* TiSnSe4, sheet, -0.75% biaxial strain in its plane: DFT-PBE work function 5.7 eV
* Pd (palladium): SevenNet-l3i5 (machine-learned potential) volume 15 Å³/atom; vs experiment: volume = 14.75 Å³/atom (diffraction)
* ScGe2SbTe5 (P3m1), +1% uniaxial strain along [11-20], other dimensions held: rev-vdW-DF2 mean electron mass 0.30 m_e
* SSeZr, sheet, biaxial strain ε$_∥$ = +1.5%: HSE06@PBE calculated band gap 1.9 eV
* SiO2 (P6222), -2.4% biaxial strain in the (10-10) plane: optB88-vdW energy relative to the unstrained cell 9.141 meV/atom, mean in-plane stress, positive in tension -4.352 GPa
* TaSi2CGe2 (P3m1): DFT-PBE density of states within about 0.4 eV of the Fermi level 0.387 states/eV per atom
* Mo$_2$SSe$_2$Te$_5$W$_2$ (Cm), biaxial ε$_∥$ = -2.4%, (100) plane: r2SCAN+rVV10 (remark: doubtful) mean electron mass 0.47 m_e
* Hf$_2$N$_7$Ti$_5$ (C2/m), C2/m atomic arrangement with 48% mixed pairs: r2SCAN+rVV10 (remark: doubtful: it includes the strain energy of another functional's geometry) energy of formation -2.0 eV/atom
* AgCl$_2$Li (R-3m), -3% uniaxial deformation along [0001]: DFT (r2SCAN) volume 19 Å³/atom
* Ag$_3$Cu$_2$NiSn$_2$ (Pm): DFT-PBEsol shortest distance from Ni to its first shell of neighbours 2.620 Å, longest distance from Ni to its first shell of neighbours 3.020 Å
* Ba$_2$O$_6$RuTi (P4/mmm), -1.5% equibiaxial strain in (001), other strain components zero: DFT-PBEsol density of states within about 0.2 eV of the Fermi level 0.364 states/eV per atom, spin polarisation near the Fermi level 5.80 %, energy relative to the unstrained cell 8.711 meV/atom, mean in-plane stress, positive in tension -7.238 GPa
* BaSrTi$_2$O$_6$ (BST 50/50) (P4/mmm), -1.5% uniaxial deformation along [001]: rigid-ion Morse (force field) energy relative to the unstrained cell 1.382 meV/atom, uniaxial stress, positive in tension -2.390 GPa
* InPt$_6$Sb (P4/mmm): PET-MAD-S 1.6 (machine-learned potential) volume 16 Å³/atom
* GeO$_8$SiSn$_2$ (P3m1): DFT-PBEsol lattice constant a 5.701 Å, lattice constant c 9.889 Å, density 2.780 g/cm³, mean distance to the nearest neighbour 1.750 Å
* Ti2CrB2 (P4/mbm): PET-OMat-S (machine-learned potential) volume 11 Å³/atom
* Fe$_2$MnNi$_2$Pd (Cm), biaxial ε$_∥$ = -1.2%, (001) plane: DFT-PBEsol volume 12 Å³/atom
* Al$_3$AsP$_2$ (I-4m2): DFT-PBEsol lattice constant a 3.917 Å, lattice constant c 16.62 Å, density 2.837 g/cm³, mean distance to the nearest neighbour 2.389 Å
* Cu2ZnSnS4 (I-4): PET-OMAD-S+D3(BJ) (machine-learned potential) volume 19 Å³/atom; vs experiment: volume = 20.02 Å³/atom (293 K, diffraction)
* Hf$_2$N$_4$RuTi (Pmmm), under 4 GPa pressure: DFT-PBE longest distance from Hf to its first shell of neighbours 2.222 Å, change in volume -1.423 %
* YGaN2 (P3m1): DFT (r2SCAN) calculated smallest direct gap 1.439 eV
* NbP (niobium monophosphide) (I4$_1$md): AM05 shear modulus (Hill average) 112.5 GPa, Young's modulus (Hill average) 285.5 GPa, elastic constant C11 350.2 GPa, elastic constant C12 171.2 GPa, elastic constant C13 139.9 GPa, elastic constant C33 276.0 GPa; vs experiment: C11 = 350 GPa (tetragonal non-centrosymmetric, single crystal, 77 K, ultrasound pulse-echo), C33 = 280 GPa (tetragonal, 1.8 K, ultrasound pulse-echo with density)
* Cl$_2$InLi (P4/mmm): PET-OMat-S (machine-learned potential) (remark: without LO-TO splitting) top optical phonon 205 cm-1
* Ga$_2$InP$_3$ (I-4m2): DFT (r2SCAN) calculated smallest direct gap 1.697 eV
* c-boron nitride: DFT (LDA) energy relative to the P63/mmc structure -71.92 meV/atom